FeMgCsTe3 in Cmcm, No. 63
functional: r²SCAN+rVV10
maximum atomic magnetic moment μ_max: 3.49 μ_B
magnetisation μ_0M: 0.00 T
energetic preference for ferromagnetism over the lowest-lying alternative ordering: -237 meV per magnetic atom

FeHgO3 in R-3c, No. 167
functional: r²SCAN
maximum atomic magnetic moment μ_max: 3.26 μ_B
magnetisation μ_0M: 0.86 T
unsigned degree of spin polarisation at E_F: 95 %

RbGd2CuSe4 in Cmcm
functional: r²SCAN+rVV10
maximum atomic magnetic moment μ_max: 6.98 μ_B
magnetisation μ_0M: 0.00 T
energetic preference for ferromagnetism over the lowest-lying alternative ordering: -4 meV per magnetic atom

CrI2 in R-3
functional: r²SCAN+rVV10
maximum atomic magnetic moment μ_max: 3.83 μ_B
magnetisation μ_0M: 0.49 T
unsigned degree of spin polarisation at E_F: 100 %
energetic preference for ferromagnetism over the lowest-lying alternative ordering: 11 meV per magnetic atom
experimental value: CrI2 (Cmc21): ordered moment 2.95 μB (for Cr, 8 K, time-of-flight neutron powder diffraction)

Ir3Ni2Eu in P6/mmm, No. 191
functional: r²SCAN
maximum atomic magnetic moment μ_max: 6.57 μ_B
magnetisation μ_0M: 0.74 T
unsigned degree of spin polarisation at E_F: 45 %
energetic preference for ferromagnetism over the lowest-lying alternative ordering: 10 meV per magnetic atom

TaFe3 in P4/mmm
functional: r²SCAN
maximum atomic magnetic moment μ_max: 2.28 μ_B
magnetisation μ_0M: 1.13 T
unsigned degree of spin polarisation at E_F: 81 %
energetic preference for ferromagnetism over the lowest-lying alternative ordering: 29.9 meV per magnetic atom

Rb2MnCl4 in I4/mmm
functional: r²SCAN+U+rVV10
maximum atomic magnetic moment μ_max: 4.44 μ_B
magnetisation μ_0M: 0.00 T
energetic preference for ferromagnetism over the lowest-lying alternative ordering: -33.9 meV per magnetic atom
experimental value: ordered moment 4.4 μB (tetragonal, for Mn, 4.2 K)

Fe2Ba3O5Te in P4/mmm, No. 123
functional: r²SCAN
maximum atomic magnetic moment μ_max: 3.59 μ_B
magnetisation μ_0M: 0.00 T
energetic preference for ferromagnetism over the lowest-lying alternative ordering: -341 meV per magnetic atom